Computed values

Q: What does PBE0@PBE give for LiBiO3 (R-3)?
A: The calculated smallest direct gap is 3.463 eV.
When LiBiO3 (Pccn) is measured, the optical gap is 1.8 eV (diffuse reflectance).

Q: What does WC give for Nb2O5 (Pbam) (under uniaxial strain of +0.5% in the [010] direction)?
A: The calculated smallest direct gap is 2.513 eV.
Experiment gives unstrained Nb2O5 (orthorhombic, Pbam) a band gap of 3.5 eV.

Task: estimate the r2SCAN0 result for rutile-type FeF2.
Answer: calculated smallest direct gap 4.867 eV and largest spin moment on one atom 3.760 μB
Measurements on it find an ordered moment of 4 μB (for Fe, 23 K).

Task: estimate the PBE result for h-BN (P63/mmc).
Answer: calculated smallest direct gap 3.558 eV
When BN (hexagonal layered, P63/mmc) is measured, the smallest direct gap is 6.36 eV (film, 300 K, photocurrent excitation spectroscopy).

Q: What does PBEsol give for SiGe (R3m) (biaxial ε∥ = +1%, (11-20) plane)?
A: The calculated smallest direct gap is 0.551 eV.

Task: estimate the GW (G0W0 from PBE) result for Al2SeS (P-3m1) (cell parameters taken from Ga2SeS).
Answer: calculated smallest direct gap 3.291 eV

Task: estimate the GW (G0W0 from PBE) result for wurtzite AlN (P63mc).
Answer: calculated smallest direct gap 5.585 eV
In the lab, it shows a band gap of 6.02 eV (wurtzite, 298 K).

Task: estimate the PBEsol result for rock salt NaI (under uniaxial strain of -1.5% in the [111] direction).
Answer: calculated smallest direct gap 3.547 eV
In the lab, unstrained NaI (Fm-3m) shows a band gap of 5.86 eV.

Task: estimate the HSE06 result for Li5InN2Te (P4/mmm).
Answer: calculated smallest direct gap 1.827 eV

Task: estimate the HSE06 result for In3GaP2As2 (P-4m2) (+4.5% [100]/[001] shear strain) (remark: doubtful: the step to a band edge, which was taken from another method's bands, may not hold here).
Answer: calculated smallest direct gap 0.435 eV

Task: estimate the HSE06@PBE result for SnSe (Cmcm) (under uniaxial strain of -1.5% in the [100] direction).
Answer: calculated smallest direct gap 0.781 eV
In experiments on unstrained SnSe (Pnma), the smallest direct gap is 1.3 eV.

Task: estimate the PBEsol result for TaVO5 (P2/m) (under 10 GPa pressure).
Answer: calculated smallest direct gap 0.726 eV

Q: What does PBE give for a sheet of WSe2?
A: The calculated smallest direct gap is 1.547 eV.

Task: estimate the B3PW91 result for antifluorite K2Te (+2.25% [001]/[110] shear strain).
Answer: calculated smallest direct gap 3.672 eV

Q: What does HSE06@PBE give for Pb2WO5 (C2/m)?
A: The calculated smallest direct gap is 4.329 eV.
In experiments on Pb2WO5 (C2/c), the band gap is 3.4 eV (powder, UV/Vis reflectance edge).

Q: What does B3LYP give for In3PAs2 (P3m1)?
A: The calculated smallest direct gap is 0.668 eV.
In experiments on In3PAs2 (alloy, F-43m), the band gap is 0.7 eV (0 K, transmission edge and photoluminescence).

Task: estimate the HSE06+D3(BJ) result for Y2Sc3AlN6 (C2/m) (at 5 GPa).
Answer: calculated smallest direct gap 2.131 eV

Q: What does r2SCAN give for ScPb2TaO6 (Pmm2) (under uniaxial strain of -3% in the [100] direction)?
A: The calculated smallest direct gap is 3.246 eV.

Q: What does r2SCAN give for diamond (C) (+1.5% biaxial (111) strain at constant perpendicular cell length)?
A: The calculated smallest direct gap is 5.601 eV.
When unstrained C (diamond, Fd-3m) is measured, the smallest direct gap is 7.3 eV.

Task: estimate the PBE0@PBE result for Ge3Si3N8 (P-6) (under uniaxial strain of +2% in the [0001] direction).
Answer: calculated smallest direct gap 5.399 eV

Task: estimate the HSE06 result for Ba3Hf2O7 (I4/mmm) (under 1.5 GPa pressure).
Answer: calculated smallest direct gap 5.310 eV

Task: estimate the LDA result for AuAgBrI (P3m1) (remark: doubtful: the gap is so narrow that the bands may be crossed or inverted).
Answer: calculated smallest direct gap 0.103 eV

Task: estimate the PW91 result for LiBaBi (P-6m2).
Answer: calculated smallest direct gap 0.400 eV

Q: What does GW (G0W0 from LDA) give for GaAl2Sb3 (P3m1)?
A: The calculated smallest direct gap is 0.986 eV.

Task: estimate the vdW-DF-cx result for anatase HfO2 (I41/amd) (at 9 GPa).
Answer: calculated smallest direct gap 4.654 eV
Experimentally, HfO2 (phase not stated) at ambient pressure has a smallest direct gap of 5.9 eV.

Q: What does PBEsol give for beta-Bi2O3?
A: The calculated smallest direct gap is 1.380 eV.
In experiments on it, the band gap is 2.58 eV (β, tetragonal).

Task: estimate the HSE06@PBE result for Zn2GeP2I2 (C2).
Answer: calculated smallest direct gap 1.583 eV

Q: What does LDA give for TaVSe5 (Pm) (+2% biaxial (001) strain at constant perpendicular cell length)?
A: The calculated smallest direct gap is 0.433 eV.

Task: estimate the HSE06 result for PbTiO3 (P4mm) (biaxial ε∥ = +1.2%, (100) plane).
Answer: calculated smallest direct gap 3.288 eV

Task: estimate the PBEsol result for Ga2AlN3 (P3m1) (under uniaxial strain of +2.4% in the [11-20] direction).
Answer: calculated smallest direct gap 2.537 eV
In the lab, Ga2AlN3 (alloy, P63mc) shows a band gap of 4.09 eV (film, photoluminescence peak).

Q: What does HSE06@PBE give for α-LiBO2 (biaxial ε∥ = -1%, (001) plane)?
A: The calculated smallest direct gap is 7.426 eV.
Measurements on unstrained LiBO2 (P21/c) find an optical gap of 7.56 eV (vacuum-UV transmission cutoff).

Task: estimate the PBEsol result for cubic perovskite AgMgF3 (Pm-3m).
Answer: calculated smallest direct gap 2.542 eV